Calculated properties

- Heusler NiCo2Ge in Fm-3m: PBEsol lowest zone-center optical phonon frequency (negative if imaginary) 173.6 cm-1
- δ-molybdenum mononitride in P6_3mc, uniaxial [0001] strain of +2.4%: PBE mean density of states in a window of roughly ±0.4 eV centred on EF 0.429 states/eV per atom
- Ca3Ag8 in Im-3m: r²SCAN formation enthalpy -0.2 eV/atom
- orthorhombic GeSiO4 in Fmmm, 12 GPa: PBE electron effective mass m* 0.58 m0
- Ga3AlN2P2 in Cmm2, +3.6% biaxial strain in the (001) plane, other dimensions held: MACE-MPA-0 (machine-learned potential) elastic strain energy 23.45 meV atom⁻¹, average in-plane normal stress (+ tensile, − compressive) 6.332 GPa
- tetragonal NbAs2 (niobium diarsenide) in I4/mmm, cell parameters taken from WAs2: PBE+D3(BJ) mean density of states in a window of roughly ±0.2 eV centred on EF 0.757 states/eV per atom, avg. Fermi velocity vF 4.652 10⁵ m/s
- trigonal MgGe3Zn2O6 in P3m1: r²SCAN formation enthalpy -1.3 eV/atom
- HfGeTi2O8 in Pmm2, -3% biaxial strain in the (001) plane: r²SCAN+rVV10 directionally averaged hole effective mass (harmonic mean) 2.386 m0, elastic strain energy 25.41 meV atom⁻¹, average in-plane normal stress (+ tensile, − compressive) -12.12 GPa
- tetragonal LiAg2Al in P4/mmm, biaxially strained by +1% in the (001) plane: BLYP atomic volume 17 A^3/atom [experimental value: unstrained LiAg2Al (Fm-3m): volume = 15.74 Å³/atom (diffraction)]
- hcp Ru in P63/mmc, -1.5% biaxial strain in the (10-10) plane: PET-OMAD-S (machine-learned potential) atomic volume 13 A^3/atom [experimental value: unstrained Ru (P63/mmc): volume = 13.57 Å³/atom (diffraction)]
- rocksalt barium selenide: PBEsol electron effective mass m* 0.40 m0
- rhombohedral InAl3SbAs3 in R3m: MACE-MPA-0 (machine-learned potential) modulus of rigidity (Hill average) 24.76 GPa, Young's modulus (Voigt–Reuss–Hill average) 65.41 GPa, elastic tensor component C11 99.22 GPa, elastic tensor component C12 41.91 GPa, elastic tensor component C13 38.13 GPa, elastic tensor component C33 113.0 GPa
- CoPd4Al2 in Pnma: PBE formation enthalpy -0.6 eV/atom
- Ti2CSi in R-3m: optB86b-vdW mean density of states in a window of roughly ±0.2 eV centred on EF 0.464 states/eV per atom, avg. Fermi velocity vF 4.058 10⁵ m/s
- MgZnO2 in P3m1: rSCAN atomic volume 12 A^3/atom
- SnGeSi6 in Pm, +1.5% uniaxial strain along [010]: GFN1-xTB (tight binding) atomic volume 23 A^3/atom
- tetragonal TiWO5 in I4mm: PBEsol (remark: doubtful) directionally averaged hole effective mass (harmonic mean) 1.412 m0
- AuIn in R-3m: revPBE mean density of states in a window of roughly ±0.2 eV centred on EF 0.358 states/eV per atom, avg. Fermi velocity vF 12.71 10⁵ m/s
- MnFePd2 in I-4m2: PET-OMat-S (machine-learned potential) (remark: not the ground state) lowest zone-center optical phonon frequency (negative if imaginary) 142.8 cm-1
- cubic Pt7Au in Fm-3m: PET-OMat-S (machine-learned potential) modulus of rigidity (Hill average) 44.35 GPa, Young's modulus (Voigt–Reuss–Hill average) 125.1 GPa, elastic tensor component C11 265.4 GPa, elastic tensor component C12 218.6 GPa, elastic tensor component C44 67.96 GPa, Poisson's ratio (Voigt–Reuss–Hill average) 0.411
- monoclinic WTeMo2O12 in Cm, biaxially strained by -1.5% in the (001) plane: HSE06@PBE computed Eg^dir 2.699 eV
- monoclinic NaCrSe2 in C2/m, 3 GPa: PBE (remark: not the ground state) atomic volume 20 A^3/atom [experimental value: NaCrSe2 (R-3m) at ambient pressure: volume = 20.34 Å³/atom (4 K, diffraction)]
- Mn3Pt in P63/mmc, +1.5% uniaxial strain along [1-100]: PBE (remark: doubtful) DOS at EF 0.488 states/eV per atom
- Zr10AlGaPb6 in P-31m: PET-MAD-S 1.6 (machine-learned potential) modulus of rigidity (Hill average) 58.89 GPa, Young's modulus (Voigt–Reuss–Hill average) 145.2 GPa, elastic tensor component C11 178.6 GPa, elastic tensor component C12 52.18 GPa, elastic tensor component C13 47.59 GPa, elastic tensor component C33 164.6 GPa